DFT results

Formula & Space group & System & Functional & Remark & Cell volume per atom [Å³ per atom] & expt. \\
\hline
AgCuO4 & Amm2 & - & DFT (PBE) & - & 10.9 & - \\
orthorhombic ordered In$_{0.2}$Ga$_{0.8}$P & Imm2 & - & SevenNet-l3i5 (machine-learned potential) & - & 21.9 & - \\
rhombohedral ordered Ga$_{0.2}$In$_{0.8}$N & R3m & - & PET-OMat-S (machine-learned potential) & - & 15.2 & - \\
monoclinic VO$_2$ & P2$_1$/c & - & DFT (PBE) & - & 9.3 & volume 9.79 Å³/atom (diffraction) \\
tetragonal TlSbGe$_2$N$_4$ & I$\bar{4}$ & - & DFT (PBEsol) & - & 14.5 & - \\
hexagonal FeLiN & P6$_3$mc & [0001] axis strained uniaxially by +1.5% & MACE-MPA-0 (machine-learned potential) & doubtful: it relaxed to a cell whose proportions differ from the given one's by over 8% & 10.5 & - \\
hexagonal Fe$_5$Sc & P6/mmm & pressure: 2 GPa & SevenNet-l3i5 (machine-learned potential) & - & 13.1 & - \\
tetragonal LaNaS$_2$ & I4$_1$/amd & initial structure: Fdd2 & DFT (PBEsol) & - & 24.8 & - \\
L10 PtPd & P4/mmm & - & DFT (PBE) & - & 15.4 & - \\
cubic ordered Zn$_{0.25}$Cd$_{0.75}$O & P$\bar{4}$3m & +0.5% (001) biaxial strain & r2SCAN+rVV10 & - & 14.9 & - \\
tetragonal CdO & P4$_2$/mnm & - & DFT (PBEsol) & - & 17.1 & CdO (Fm-3m): volume 12.94 Å³/atom (diffraction) \\
CsCl-type MgAu & - & - & SevenNet-l3i5 (machine-learned potential) & - & 18.1 & volume 17.48 Å³/atom (diffraction) \\
hexagonal PdCo & P$\bar{6}$m2 & - & DFT (PBE) & - & 13.4 & - \\
orthorhombic BiSbO$_2$Te$_2$ & Cmmm & pressure: 3 GPa & PET-OMat-S (machine-learned potential) & - & 23.2 & - \\
Zn3SeTe2 & P-3m1 & - & DFT (PBEsol) & - & 21.2 & - \\
rhombohedral ZrMnO$_3$ & R$\bar{3}$ & - & SevenNet-0 (machine-learned potential) & - & 12.8 & - \\
GaAlO3 & R32 & - & PET-OMAD-S+D3(BJ) (machine-learned potential) & - & 9.0 & - \\
orthorhombic VAlBa$_2$O$_6$ & Pmm2 & - & PET-OMat-S (machine-learned potential) & - & 12.7 & - \\
orthorhombic AlCuCo & Imma & pressure: 8 GPa & MACE-MPA-0 (machine-learned potential) & - & 12.0 & - \\
CdHgTe2 & P3m1 & -3% uniaxial strain along [11-20] & r2SCAN meta-GGA & - & 35.1 & - \\
WMoO6 & P4mm & - & SevenNet-0 (machine-learned potential) & - & 14.5 & - \\
Zn5Se2Te3 & Cm & - & DFT (PBEsol) & - & 25.6 & - \\
tetragonal CdSbAlS$_4$ & I$\bar{4}$ & pressure: 6 GPa & DFT (PBEsol) & - & 21.0 & - \\
WCu & R-3m & - & DFT (PBEsol) & - & 13.9 & - \\